First-principles data

Measurements on YIr2 (Fd-3m) find a = 7.5 Å (diffraction).
Q: What does HSE06+D3 give for C15 YIr2?
A: The lattice constant a is 7.422 Å.

In the lab, LiLuF4 (I41/a) shows a = 5.13, c = 10.55 Å.
Task: estimate the HSEsol result for LiLuF4 [I41/a].
Answer: lattice constant a 5.090 Å and lattice constant c 10.448 Å

Measurements on Mg2Sn (Fm-3m) find a = 6.765 Å (antifluorite, 298 K).
Q: What does HSE06+D3 give for cubic Mg2Sn?
A: The lattice constant a is 6.640 Å.

In the lab, ZnGeP2 (I-42d) shows a = 5.465, c = 10.771 Å (chalcopyrite, 298 K).
Task: estimate the BEEF-vdW result for chalcopyrite ZnGeP2.
Answer: lattice constant a 5.524 Å and lattice constant c 10.874 Å

In the lab, BaO (Fm-3m) shows a = 5.523 Å (face-centred cubic).
Q: What does vdW-DF3-opt2 give for rock-salt BaO?
A: The lattice constant a is 5.519 Å.

Experiment gives BaCuSF (P4/nmm) a = 4.123, c = 9.033 Å.
Task: estimate the DFT (PBEsol) result for BaCuSF [P4/nmm].
Answer: lattice constant a 4.035 Å and lattice constant c 8.962 Å

As measured, SnGeS3 (P21/c) has b = 10.22, c = 6.873 Å (on the paper's own axes).
Q: What does HSE06+D3 give for SnGeS3 [P21/c]?
A: The lattice constant a is 7.125 Å, the lattice constant b is 9.931 Å, the lattice constant c is 6.810 Å and the cell angle β is 105.33 degrees.

Experimentally, Mg2Pb (Fm-3m) has a = 6.836 Å (antifluorite, 298 K).
Q: What does rev-vdW-DF2 give for antifluorite Mg2Pb?
A: The lattice constant a is 6.878 Å.

As measured, MgI2 (P-3m1) has a = 4.14, c = 6.9 Å (CdI2 type).
Q: What does r²SCAN+D3 give for CdI2-type MgI2?
A: The lattice constant a is 4.154 Å and the lattice constant c is 6.903 Å.

When Bi4Ge3O12 (I-43d) is measured, a = 10.52 Å.
Task: estimate the HSE06 hybrid DFT result for Bi4Ge3O12 [I-43d].
Answer: lattice constant a 10.604 Å

In experiments on Cr5Si3 (I4/mcm), a = 9.19 Å (tI32).
Task: estimate the r²SCAN+D3 result for W5Si3-type Cr5Si3.
Answer: lattice constant a 9.133 Å and lattice constant c 4.600 Å

As measured, LiGaSe2 (Pna21) has a = 6.832, b = 8.237, c = 6.535 Å (diffraction, on the paper's own axes).
Task: estimate the PBE0 result for LiGaSe2 [Pna21].
Answer: lattice constant a 6.884 Å, lattice constant b 8.279 Å and lattice constant c 6.588 Å

As measured, WO2 (P21/c) has a = 4.86, c = 2.77 Å (distorted rutile, rutile-type subcell of distorted structure, on the paper's own axes).
Q: What does r²SCAN0 give for monoclinic WO2 [P21/c]?
A: The lattice constant a is 5.528 Å, the lattice constant b is 4.892 Å, the lattice constant c is 5.647 Å and the cell angle β is 120.70 degrees.

As measured, PtHg2 (P4/mmm) has a = 4.675, c = 2.918 Å (PtHg2 type, tetragonal).
Task: estimate the SCAN result for PtHg2 [P4/mmm].
Answer: lattice constant a 4.736 Å and lattice constant c 2.925 Å

As measured, NaNbO3 (Pbcm) has a = 3.915 Å (perovskite, on the paper's own axes).
Task: estimate the DFT (PBE) result for P-phase NaNbO3 [Pbcm].
Answer: lattice constant a 5.570 Å, lattice constant b 5.651 Å and lattice constant c 15.582 Å

Experiment gives BeCl2 (Ibam) a = 5.285, b = 9.807, c = 5.227 Å (diffraction, on the paper's own axes).
Q: What does HSE06 hybrid DFT give for α-BeCl2 [Ibam]?
A: The lattice constant a is 6.051 Å, the lattice constant b is 11.169 Å and the lattice constant c is 5.227 Å.